Calculated properties

## InAl (No. 123)
DFT-r2SCAN results
B0: 54 GPa

## L10 NiFe (P4/mmm), +0.75% biaxial strain in the (001) plane
DFT-PBEsol results
atomic volume: 11 Å³ per atom
measured: unstrained NiFe (P4/mmm): volume 11.49 Å³/atom (diffraction)

## MoTiCN (No. 160)
DFT-r2SCAN results
lattice constant a: 3.036 Å
cell parameter along the c axis: 15.09 Å
density ρ: 7.025 g/cm3
average nearest-neighbour interatomic distance: 2.124 Å

## orthorhombic PtSi (Pnma), +1.5% shear strain between [001] and [100]
CHGNet 0.3.0 (machine-learned potential) results
strain energy: 0.298 meV per atom
tangential stress: 0.457 GPa

## Ga4TeSe3 (No. 156), +2.25% [11-20] uniaxial strain
rVV10 results
lattice constant a: 3.939 Å
cell parameter along the c axis: 16.17 Å
density ρ: 4.851 g/cm3
average nearest-neighbour interatomic distance: 2.524 Å
minimum first-shell coordination distance d_min of Te: 2.658 Å
longest Te bond length in the first coordination shell: 2.668 Å

## Si2GeO6 (C222), +2% biaxial strain in the (001) plane
DFT (LDA) results
effective mass of electrons: 0.54 m_0

## Hg4Mg2S3Te3 (No. 156)
DFT (LDA) results
calculated bandgap: 0.0 eV

## RuCoNiSi6 (P3m1), at 3 GPa
DFT-r2SCAN results
atomic volume: 13 Å³ per atom

## TiGeSi2O8 (Immm), +2% biaxial strain in the (100) plane
DFT-PBEsol results
calculated min. direct gap: 1.693 eV

## Mg4HfTiO8 (P2221)
AM05 results
remark: doubtful
effective mass of electrons: 4.67 m_0

## InAu2EuLu (No. 136)
PBE+U results
atomic volume: 25 Å³ per atom

## ReMo3S8 (No. 25), -0.5% [001] uniaxial strain
PBE+D3(BJ) results
longest Mo bond length in the first coordination shell: 2.433 Å
average strain perpendicular to the loading direction: 0.079 %

## AlInAs2 (No. 160), P = 8 GPa
DFT-PBEsol results
calculated bandgap: 0.9 eV

## Al2GaScN4 (No. 10)
DFT-PBEsol results
avg. NN distance at the Ga site (6 neighbors): 2.139 Å

## B2AlP2As (No. 156), -1.2% [0001] uniaxial strain
PBE0 results
calculated bandgap: 2.1 eV

## NbTaN2 (No. 156)
DFT-PBE results
ΔEf: -0.8 eV per atom